Calculated properties

- MgCdZnHgTe4 (space group Pmm2), +2% uniaxial deformation along [010]: PBEsol effective mass of electrons 0.07 m_0
- ScMnSi (scandium manganese silicide) (space group P4/nmm): HSE06 electronic DOS in a window of about ±0.2 eV centered on the Fermi energy 0.463 states/eV per atom, spin polarisation near the Fermi level 2.35 %, largest local spin magnetic moment μ_spin 3.438 Bohr magnetons
- SiGe7 (space group P-4m2): HSE06 calculated band gap 0.88 eV
- Cd2SiTe4 (space group I-42m): AM05 ΔH_f -0.20 eV atom⁻¹
- WAlO4 (space group Cmmm): BEEF-vdW volume 10.2 Å^3/atom [measured: WAlO4 (C2/m): volume = 9.78 Å³/atom (diffraction)]
- CsNaI2O6 (space group Pm): DD-RSH-CAM strong-absorption onset (α = 10 μm⁻¹) 6.539 eV, R at 589 nm 6.925 %, index of refraction at 589 nm 1.714, optical extinction coefficient at a wavelength of 589 nm 0.000, index of refraction at 193 nm 2.187, optical extinction coefficient at a wavelength of 193 nm 0.107
- TiS2 (titanium sulfide) (space group C2/m): MACE-MPA-0 (machine-learned potential) (remark: doubtful: it includes the strain energy of another functional's geometry) ΔH_f -1.27 eV atom⁻¹ [measured: TiS2 (hexagonal, P-3m1): formation enthalpy = -407.1 kJ/mol (298 K)]
- BaAg2GeSi (space group I4mm): r²SCAN volume 22.3 Å^3/atom
- CuO2F (space group C2221): r2SCAN+D3(BJ) volume 10.2 Å^3/atom
- TiAu6Sn intermetallic (space group C2/m), +2.25% isotropic strain within the (001) plane: MS-PBEl electronic DOS in a window of about ±0.2 eV centered on the Fermi energy 0.465 states/eV per atom
- Pb5Ge4Sn (space group Imm2): SCAN+rVV10 (remark: doubtful: it includes the strain energy of another functional's geometry) ΔH_f 0.17 eV atom⁻¹
- PtCuGaZn intermetallic (space group F-43m): HSE06 incompressibility 152 GPa
- Hf2VSn intermetallic (space group P4/mmm): r²SCAN electronic DOS in a window of about ±0.2 eV centered on the Fermi energy 0.763 states/eV per atom, mean Fermi speed 3.278 10⁵ m/s
- PbS2O8 (space group C2/m): r²SCAN (remark: doubtful: it includes the strain energy of another functional's geometry) ΔH_f -1.17 eV atom⁻¹
- V4Co5Bi5 intermetallic (space group I-4), fixed V4Co5Sb5 cell: PBEsol harmonic mean of the directional hole effective masses 1.697 m_0
- Hf4BP3 (space group Pm-3m), at 4.5 GPa: SCAN electronic DOS in a window of about ±0.2 eV centered on the Fermi energy 0.327 states/eV per atom
- Ge5C (space group Fmmm): optB88-vdW (remark: doubtful: it includes the strain energy of another functional's geometry) ΔH_f 0.59 eV atom⁻¹
- Fe2Al9 intermetallic (space group P21/c): PBEsol electronic DOS in a window of about ±0.4 eV centered on the Fermi energy 0.473 states/eV per atom
- IrPt2Cu3 intermetallic (space group Pmmm): HSE06 θ_D from the mean sound velocity 304.2 K
- ZrIr2Co intermetallic (space group P4/mmm): WC mean Fermi speed 3.803 10⁵ m/s
- ScRhGe (space group P-62m), -0.8% uniaxial strain along [11-20]: r2SCAN+rVV10 volume 16.2 Å^3/atom
- Na6O2ClBr (space group Cmmm): PBEsol ΔH_f -1.46 eV atom⁻¹
- WCrO6 (tungsten chromium oxide) (space group P4/nmm), at 5 GPa: revTPSS electronic DOS in a window of about ±0.4 eV centered on the Fermi energy 0.126 states/eV per atom
- SnAsTe3 (space group P21/m): PBEsol ΔH_f -0.08 eV atom⁻¹
- Eu3MgPt4 intermetallic (space group P4/mmm): PBEsol ΔH_f -0.83 eV atom⁻¹
- PbSnMgSe3 (lead tin magnesium selenide) (space group I4mm): r²SCAN ΔH_f -0.80 eV atom⁻¹
- Ba2H3Br (space group P-3m1): HSE06 ΔH_f -1.11 eV atom⁻¹
- MnIrCoSn intermetallic (space group F-43m): r²SCAN density 12.01 g cm⁻³, mean nearest-neighbour distance 2.672 angstrom, length of lattice vector a 6.171 angstrom, average nearest-neighbor distance at the 8-coordinate Ir site 2.672 angstrom
- Ca3LaS4 (calcium lanthanum sulfide) (space group Cmmm): r²SCAN electronic DOS in a window of about ±0.2 eV centered on the Fermi energy 0.253 states/eV per atom
- CdClI (space group P-1), Cm-type order, 58% pairs of dissimilar atoms: MACE-MPA-0+D3(BJ) (machine-learned potential) energy relative to the ordered C2/m structure 13.42 meV atom⁻¹
- InGaMgS4 (indium gallium magnesium sulfide) (space group R3m): HSE06 volume 21.5 Å^3/atom
- Cu4MnTe3Se (space group Cm): r²SCAN (remark: doubtful: it includes the strain energy of another functional's geometry) ΔH_f -0.22 eV atom⁻¹